Formula	Symmetry	Case	Functional	Calculated band gap [eV]	lab value
Sr2HfSnO6	P4/mmm	at 3 GPa	revPBE	2.71	-
Zn2SeS	P-4m2	-	rev-vdW-DF2	1.34	-
α-GaO₄P	-	-	PBE+D4	4.41	band gap = 7.1 eV
ordered Ge₀.₅Si₀.₅O₂	P321	pressurized to 9 GPa	HSE06@PBE	6.24	-